Simulation summary

| Compound | Space group | Case | Method | Remark | Result | experimental value |
|---|---|---|---|---|---|---|
| In4AsSe | P-3m1 | - | r²SCAN | - | average volume per atom 26 Å3/atom | - |
| Y2Zr4O11 | Cm | start: r²SCAN, carriers: holes | G0W0 from r2SCAN | - | G0W0 hole effective mass along the lightest direction 1.03 m_0; mh* (G0W0, heaviest direction) 7.62 m_0; assured valence-band density of states effective mass in the G0W0 approximation 2.16 m_0; G0W0 Fermi surface complexity factor for holes 2.8; assured Fermi surface complexity factor for holes from G0W0 1.7 | - |
| Mo2CrSi2B6P12 | C2 | (001) surface, no spin | r²SCAN | - | surface energy σ 0.3 J/m2 | - |
| Ga3Zn | Pm-3m, cubic | - | GGA-PBEsol | - | shear modulus G 10 GPa; modulus of elasticity 29 GPa | - |
| BiSrRbO3 | P2_13, cubic | - | r²SCAN | - | total magnetic moment per atom 0.0 μB per atom | - |
| Al2MnMgO6 | R3, rhombohedral | temperature: 300 | Boltzmann equation in PET-OMat, on a structure that the potential relaxed and DFT didn't | - | Tr(κL)/3 at room temperature (BTE, ML interatomic potential) 18.10 W/m·K; lattice thermal conductivity along the most conductive direction at room temperature from the Boltzmann transport equation with a machine-learned potential 18.35 W/m·K; smallest principal value of the MLIP-based BTE lattice thermal conductivity tensor at room temperature 17.61 W/m·K; anisotropy factor κ_lat(max)/κ_lat(min) at room temperature from the BTE with MLIP force constants 1.04; κL,avg (300 K, isotopically pure, BTE, MLIP) 18.23 W/m·K; average fractional linewidth Γ/ω at room temperature from the phonon BTE with an ML potential 0.90 % | - |
| W8Mo3Te6S16 | P321 | - | HSE06+D3 | - | calculated band gap Eg 1.2 eV | - |
| (110)-oriented RhScLiSb surface | F-43m, cubic | - | GGA-PBEsol | - | surface energy σ 1.2 J/m2 | - |
| GaZnAgCs3Sb3 | P-62c, hexagonal | - | HSE06+D3 | - | calculated band gap Eg 1.1 eV | - |
| Zn2BF4As | C2, monoclinic | - | r2SCAN+rVV10 | - | shear modulus G 15 GPa; modulus of elasticity 39 GPa | - |
| Zr2CaN3 | C2/m, monoclinic | - | r²SCAN | - | minimum ħω_p over polarizations 4.65 eV; ratio of the second-largest to the largest principal plasma energy 0.95; solar-weighted absorptance of a planar surface 49 %; visible light transmittance of a film 200 nm thick 26 %; quasi-static Q_LSPR (−ε1/ε2) at 555 nm 0.00; reflectance (555 nm) 7 % | - |
| Na2Ta4O11 | R-3c | - | r2SCAN+U | - | formation enthalpy -3.1 eV/atom | - |
| CoNiP6 | C2/m | - | r²SCAN | - | shear modulus G 104 GPa; modulus of elasticity 251 GPa | - |
| InAgTeSe | I2_12_12_1, orthorhombic | - | r²SCAN | - | calculated band gap Eg 0.5 eV | - |
| Cu4AgYO8 | I-4, tetragonal | - | r²SCAN | - | formation enthalpy -1.2 eV/atom | - |
| ScHf3S6 | C2/m | - | r2SCAN+rVV10, for the best-conducting or the mean polarisation | above a zero of ε1 at 2.05 eV that is too damped to count | lowest plasmon energy (best-conducting or mean polarization) 20.39 eV | - |
| AlZn2AgSe4 | I-42m, tetragonal | - | HSE | - | calculated band gap Eg 2.2 eV | - |
| NbGe2 | P6222 | spin-orbit: if heavy | r²SCAN | - | r2SCAN electron-phonon resistivity at room temperature in the lowest-resistivity direction, including any SOC correction 46.87 μΩ·cm; resistivity along the most resistive direction divided by that along the least resistive (r²SCAN, any spin-orbit correction included) 1.37; r2SCAN Ziman electron-phonon resistivity at 77 K, SOC-corrected where applicable 7.36 μΩ·cm; temperature coefficient of the phonon-limited resistivity at room temperature (r2SCAN, with any spin-orbit correction) 0.372 % per K; Drude momentum relaxation time of electrons at room temperature in r2SCAN, with any spin-orbit coupling correction included 7.2 fs; r²SCAN intraband plasma frequency with spin-orbit coupling correction, if any 3.45 eV | - |
| Li3NiIr5Zn | Cm | (001) surface, no spin | r²SCAN | - | surface energy σ 1.8 J/m2 | - |
| Al6Rb2Ge2Sb3As | Pm, monoclinic | - | HSE | - | total magnetic moment per atom 0.0 μB per atom | - |
| (01-18)-oriented MgCa2Te3 surface | R-3m, rhombohedral | - | r2SCAN+rVV10 | - | surface energy σ 0.5 J/m2 | - |
| W2SiS6 | P-3m1 | temperature: 300 | Boltzmann equation in r2SCAN+rVV10 | - | directionally averaged κL at room temperature (r2SCAN, with vdW corrections for layers and chains) 83.2 W/m·K; lattice contribution to the thermal conductivity along the least conducting axis at room temperature, calculated by solving the BTE with the r²SCAN functional 0.99 W/m·K; κL,max/κL,min at room temperature (r2SCAN, BTE) 125.95; mean ratio of phonon line width to phonon frequency at room temperature (DFT-BTE, r2SCAN) 0.40 %; wave-like tunneling fraction of the lattice thermal conductivity at room temperature from the Boltzmann transport equation with r2SCAN 0.00 % | - |
| Cr3BO6 | Pnma, orthorhombic | - | r2SCAN+DMFT at 600 K with no U on the anions, paramagnetic, at long wavelengths | - | n(ω→0) from DMFT 2.24 | - |
| TaTiCaLiO6 | R3, rhombohedral | - | r²SCAN | - | shear modulus G 68 GPa; modulus of elasticity 175 GPa | - |
| TaZr7N8 | P6_3/mmc, hexagonal | - | r²SCAN | - | calculated band gap Eg 0.0 eV | - |
| Al4Ge | R-3m | - | r²SCAN | - | D_calc 3.65 g/cm3; energy above the convex hull of competing phases 126 meV atom⁻¹; cohesion energy 3.52 eV/atom; electronic density of states at the Fermi level N(EF) 0.37 per eV per atom | - |
| CoNi4Zn2Si8 | C2/m | - | PBEsol with the coupling to phonons | - | Sommerfeld constant γ 15.48 mJ/(mol K²) | - |
| MgEuSr2Si2O8 | P2_1/c, monoclinic | - | r²SCAN | - | bulk modulus K 110 GPa | - |
| (211)-oriented Nb2Sn2Ti2GaScO16 surface | P2, monoclinic | - | r²SCAN | - | surface energy σ 1.3 J/m2 | - |
| Ta2MoCo20B6 | Fm-3m | - | r²SCAN | - | maximum local moment m_max 1.47 Bohr magnetons; magnetic polarization J 0.96 T; absolute DOS spin polarization at EF 49 %; energy of the lowest non-ferromagnetic order relative to the ferromagnetic state 37 meV per magnetic atom | - |
| RuRb4F6 | R-3c, rhombohedral | - | r²SCAN | without LO-TO splitting | highest optical phonon frequency at Γ 409 cm-1 | - |
| cubic perovskite strontium cobaltite | - | - | r²SCAN | - | total magnetic moment per atom 0.6 μB per atom | saturation moment per atom 0.5 μB (cubic perovskite) |